r2SCAN + SOC run on Sr2InTaO6 (I4/m) finished: r2SCAN gap with the coupling = 4.81 eV [experiment: Sr2InTaO6 (P21/c): band gap = 3.84 eV (powder, diffuse reflectance)]
r2SCAN + SOC run on CuC8H16S4I (I4) finished: r2SCAN gap with the coupling = 2.63 eV
r2SCAN + SOC run on YTaO4 (yttrium tantalate) (P21/c) finished: r2SCAN gap with the coupling = 4.27 eV [experiment: YTaO4 (P2/c): optical gap = 5.1 eV (at an unstated temperature, from absorption and luminescence, on a powder)]
r2SCAN + SOC run on Rb2KCdF5 (Immm) finished: r2SCAN gap with the coupling = 4.76 eV
r2SCAN + SOC run on AsS (arsenic monosulfide) (C2/m) finished: r2SCAN gap with the coupling = 0.42 eV [experiment: AsS (α-realgar, P21/c): band gap = 2.4 eV]
r2SCAN + SOC run on ScH2I3 (P63/mmc) finished: r2SCAN gap with the coupling = 1.31 eV
r2SCAN + SOC run on C14H26MgO20S2 (P-1) finished: r2SCAN gap with the coupling = 3.21 eV
r2SCAN + SOC run on C12H10Hg (P21/c) finished: r2SCAN gap with the coupling = 3.97 eV
r2SCAN + SOC run on RbMgZnBr5 (C2/c) finished: r2SCAN gap with the coupling = 4.03 eV
r2SCAN + SOC run on NaBeF3 (sodium trifluoroberyllate) (C2/c) finished: r2SCAN gap with the coupling = 8.11 eV
r2SCAN + SOC run on RbAgMoO4 (P21/m) finished: r2SCAN gap with the coupling = 3.04 eV
r2SCAN + SOC run on C15H15AsMoO3Si (P-1) finished: r2SCAN gap with the coupling = 2.10 eV
r2SCAN + SOC run on Mg2ZnS3 (Cc) finished: r2SCAN gap with the coupling = 3.58 eV
r2SCAN + SOC run on (H3O)2MgZr2(SO4)6·2H2O (P1) finished: r2SCAN gap with the coupling = 2.96 eV
r2SCAN + SOC run on RbCdHfF7 (Cmcm) finished: r2SCAN gap with the coupling = 6.02 eV
r2SCAN + SOC run on PbSbO(PO4) (P-1) finished: r2SCAN gap with the coupling = 3.05 eV